First-principles data

We ran r2SCAN+U+rVV10 on Cr2Ru2O11 (Pmmn) and found that its density is 4.13 g/cm³, its energy above competing phases is 114 meV/atom and its states at Fermi level is 0.07 per eV per atom. We ran r²SCAN on Co3In7 (Im-3m) and found that its magnetic moment is 0.0 μB/atom. We ran r²SCAN on DyZr3N2 (P-1) (remark: 4f moments left out) and found that its magnetic moment is 0.0 μB/atom. When LaTiSbS6 (Pmc21) is calculated with r2SCAN+rVV10, the volume is 22 Å³/atom. We ran r²SCAN on Mo5O14Cl2 (Cm) and found that its volume is 15 Å³/atom. We ran r2SCAN+U on Ni2HfO5 (Cmcm) and found that its volume is 11 Å³/atom. We ran r2SCAN+U on NiSc2O4 (P-1) and found that its density is 4.52 g/cm³ and its energy above competing phases is 75 meV/atom. When LiMgHf2Ir2AlSn (R3m) is calculated with r2SCANh, the calculated band gap is 2.0 eV. When YCuSe2 (P3m1) is calculated with r2SCAN+rVV10, the shear modulus is 31 GPa and the Young's modulus is 81 GPa. We ran diffusion Monte Carlo on cohesion (with LDA's fixed nodes, against r2SCAN) on LiSiON (Pca21) and found that its correction by diffusion Monte Carlo to the cohesive energy is 0.06 eV per atom. When CuFeO2 (I213) is calculated with r2SCAN+U, the largest atomic moment is 3.75 μB, the magnetisation is 0.00 T and the lead of parallel spins over the best other order is -169 meV per magnetic atom. Experiment gives CuFeO2 (delafossite, rhombohedral, R-3m) a saturation moment per atom of 1.25 μB (powder, in a saturating field, 8 K, pulsed-field magnetization). Experiment gives CuFeO2 (R-3m) an ordered moment of 4.4 μB (for Fe, by neutron diffraction). We ran GGA-PBEsol on ordered LiGa0.75Al0.25Ge (P-4m2) and found that its density is 4.38 g/cm³, its energy above competing phases is 4 meV/atom and its states at Fermi level is 0.02 per eV per atom. We ran r²SCAN on Sm2Nb2O7 (Fd-3m) and found that its volume is 13 Å³/atom. We ran r²SCAN on Cu2ZnGe2 (P3m1) and found that its density is 6.80 g/cm³, its energy above competing phases is 26 meV/atom, its cohesive energy is 3.43 eV/atom and its states at Fermi level is 0.17 per eV per atom. We ran r2SCAN+U on BaCoInO4 (C2/c) and found that its magnetic moment is 0.0 μB/atom. When Li6Tc3N6HF2 (P63/mcm) is calculated with HSE, the volume is 9 Å³/atom.